First-principles data

Be2GeO4 (P-1) / r2SCAN / ρ: 3.88 g/cm³ / energy relative to competing phases: 31 meV/atom / cohesive energy Ec: 5.73 eV atom⁻¹ [experiment: Be2GeO4 (R-3): density = 3.868 g/cm³]
SrC2O2N2 (strontium cyanate) (R3c) / HSE06 / formation energy per atom: -1.30 eV atom⁻¹
CuNbSe2 (Pnma), no spin / r2SCAN+rVV10 / volume: 18.8 Å³ per atom
Ca2SrF6 (P-3m1) / HSEsol / calculated smallest direct band-gap energy Eg,dir: 9.39 eV / ρ: 3.72 g/cm³ / energy relative to competing phases: 12 meV/atom
BaMoO4 (Pna21) / r2SCAN+U / bulk modulus B: 51 GPa [experiment: BaMoO4 (scheelite, I41/a): bulk modulus = 56 GPa (high-pressure synchrotron powder X-ray diffraction)]
Ba2O(101) surface (P4/nmm) / r2SCAN+rVV10 / vacuum work function: 2.28 eV
YCaSi2Te6 (P-1) / r2SCAN+rVV10 / volume: 30.5 Å³ per atom
Mg2SeS (Pnma) / SCAN / volume: 24.3 Å³ per atom
ReZr3N6 (Cmc21) / r2SCAN / bulk modulus B: 184 GPa
FeAsSe (P21/c) / r2SCAN / ρ: 7.40 g/cm³ / energy relative to competing phases: 82 meV/atom / cohesive energy Ec: 3.56 eV atom⁻¹ [experiment: density = 7.24 g/cm³ (arsenopyrite type, 298 K, X-ray density)]
Bi2Ba3O(130) surface (Cmcm) / r2SCAN+rVV10 / vacuum work function: 3.42 eV
Mo3Ga2N2 (P-6m2), (0001) surface / r2SCAN / surface energy σ: 1.64 J/m2
Ti2MoTc2Co (P-3m1) / r2SCAN / formation energy per atom: -0.36 eV atom⁻¹
GeNb4S8 (P63/mmc) / r2SCAN+rVV10 / volume: 19.9 Å³ per atom
LuBiO4 (P2/c) / r2SCAN / shear modulus of elasticity: 32 GPa / Young's modulus E: 90 GPa
PtLa2N2 (I4/mmm) / r2SCAN+rVV10 / formation energy per atom: -1.48 eV atom⁻¹
BaSi2Se5 (I-42d) / r2SCAN / volume: 29.3 Å³ per atom
eta carbide (Fe2C) / r2SCAN / bulk modulus B: 238 GPa
Ni3Rh2AgGa4Bi (Cmcm) / r2SCAN (remark: with spin-orbit coupling) / energy relative to competing phases: 89 meV/atom
Co4Te3O12 (P-1) / r2SCAN+U+rVV10 / formation energy per atom: -1.14 eV atom⁻¹
Ga2Be3Si6O18 (C222) / r2SCAN / magnetic moment per atom: 0.00 μ_B/atom
ZnB4O7 (Cmcm) / r2SCAN / volume: 7.5 Å³ per atom
Lu2SeS2 (Fddd) / r2SCAN+rVV10 / calculated Eg: 1.62 eV
Ni3Ge2 (P-6m2) / r2SCAN / energy relative to competing phases: 48 meV/atom / total density of states (TDOS) at EF: 0.43 per eV per atom
GeF2 (germanium difluoride) (Pnma) / r2SCAN+D4 / shear modulus of elasticity: 13 GPa / Young's modulus E: 31 GPa
CaTl2Se2 (R-3m) / rev-vdW-DF2 / magnetic moment per atom: 0.00 μ_B/atom
BiSn2Pt3Hf2Lu (P-4m2) / HSE06 with spin-orbit coupling / ΔEg (smallest vertical gap minus band gap, HSE06 with SOC): 0.00 eV / Eg(HSE06) − Eg(HSE06+SOC): 0.10 eV
Ga4ZrTm(10-1) surface (C2/m) / r2SCAN / vacuum work function: 4.40 eV
RuNi4La(201) surface (Cmmm) / r2SCAN / surface energy σ: 1.80 J/m2
LuGdSiO5 (P21/c) / a calculation of Ce³⁺'s light (PBEsol ΔSCF and a learned potential's force constants) / Ce³⁺ emission bandwidth at 300 K (each of the two bands): 303 meV
BiBaCl5 (C2/c), no spin / HSEsol / volume: 36.0 Å³ per atom
GaZnNi8Mg18Sb8Te12(001) surface (Pm) / RPBE / energy of adsorption of CO (GGA-RPBE): -1.24 eV